Computed values

DFT (PBE) run on BaInSi [P3m1] finished: formation energy = -0.36 eV/atom
r2SCAN meta-GGA run on triclinic K2TlFe3O6 [#1] finished: mean atomic volume = 17.5 A^3/atom
r2SCAN+rVV10 run on orthorhombic BaInAlSe4 [#40] finished: net spin moment = 0.00 μ_B/atom
r2SCAN+D4 run on triclinic C6O2N4S2 [#2] finished: crystallographic density Dx = 1.99 g/cc, decomposition energy ΔEd (compound minus competing phases) = 350 meV/atom
r2SCAN+rVV10 run on rhombohedral LiAsF6 [#148] finished: compression modulus = 29 GPa
r2SCAN+rVV10 run on monoclinic CsTlSe [#12] finished: mean atomic volume = 37.0 A^3/atom
DFT-LDA run on orthorhombic CrRuP [#62] finished: crystallographic density Dx = 8.28 g/cc, electronic DOS g(EF) = 0.21 per eV per atom
DFT (PBE) run on orthorhombic GdPd2Si [#62] finished: calculated bandgap = 0.00 eV
r2SCAN+rVV10 run on triclinic CuC3NH4I [#2] finished: exfoliation energy = 14.1 meV Å⁻², monolayer ionization potential = 4.50 eV, 2D magnetization M2D of a freestanding layer = 0 μB per nm², calculated minimum vertical gap of the isolated monolayer minus its band gap = 0.19 eV, calculated band gap increase from bulk to freestanding monolayer = -0.12 eV
r2SCAN meta-GGA run on spinel LiV2O4, element: Li finished: average Li binding energy at interstitial sites = 2.06 eV/atom, average open-circuit voltage (OCV) for Li insertion = 2.06 V, volume increase of the Li-filled structure relative to the unfilled host = 0.6 %, energy above competing phases after full Li insertion = 38 meV/atom, largest strain induced by full lithium uptake = 0.2 %
HSE06 hybrid DFT run on rock-salt LuN finished: formation energy = -1.87 eV/atom [experimental value: formation enthalpy = -339 kJ/mol, or -1.76 eV/atom (rock salt)]
HSE06 hybrid DFT run on monoclinic LiYS2 [#8] finished: calculated minimum vertical gap between the valence and conduction bands = 1.86 eV
r2SCAN+rVV10 run on CsAuS [Cmcm] finished: net spin moment = 0.00 μ_B/atom
r2SCAN meta-GGA run on tetragonal CeNBr [#129] finished: mean atomic volume = 21.9 A^3/atom
DFT (PBE) run on orthorhombic YIr2BeB [#22] finished: crystallographic density Dx = 10.62 g/cc, decomposition energy ΔEd (compound minus competing phases) = -13 meV/atom, cohesive energy (E_coh) = 6.46 eV/atom, electronic DOS g(EF) = 0.23 per eV per atom
PBEsol, harmonic run on rhombohedral Cs2Pd3Se5 [#166], element: Cs finished: PBEsol frequency of the lowest zone-center optical mode (imaginary given as negative) = 33 cm^-1, highest zone-centre vibrational frequency in PBEsol neglecting LO–TO splitting = 260 cm^-1, PBEsol frequency of the softest cell-doubling mode (negative values denote imaginary modes) = 13 cm^-1, largest imaginary phonon frequency from PBEsol (shown as negative, 0 if none) = 0 cm^-1, PBEsol highest phonon frequency ω_max = 275 cm^-1, PBEsol mean phonon frequency ⟨ω⟩ = 123 cm^-1
DFT-LDA run on trigonal BaSn2 [#164] finished: net spin moment = 0.00 μ_B/atom
r2SCAN+rVV10 run on triclinic TiPO3F3 [#2] finished: crystallographic density Dx = 2.94 g/cc, decomposition energy ΔEd (compound minus competing phases) = 16 meV/atom, cohesive energy (E_coh) = 5.53 eV/atom
vdW-DF3-opt2 run on chalcopyrite AgGaS2 [I-42d] finished: calculated bandgap = 0.88 eV [experimental value: band gap = 2.7 eV (chalcopyrite, 298 K)]
DFT (PBE) run on cubic Zr3N4 [#227] finished: mean atomic volume = 13.7 A^3/atom [experimental value: Zr3N4 (I-43d): volume = 10.94 Å³/atom (diffraction)]
r2SCAN meta-GGA run on ScMgTl [P63/mmc] finished: compression modulus = 63 GPa
r2SCAN meta-GGA run on rhombohedral YBiTe3 [#166] finished: formation energy = -0.95 eV/atom
DFT (PBE) run on orthorhombic Y3Pt4Ga4 [#71] finished: net spin moment = 0.00 μ_B/atom
DFT (PBE) run on rhombohedral Cs2BaEuI6 [#146] finished: maximum atomic magnetic moment μ_max = 6.92 Bohr magnetons, volume magnetization μ0M = 0.13 T, energy change from FM to the most stable non-FM ordering = 0.0 meV per magnetic atom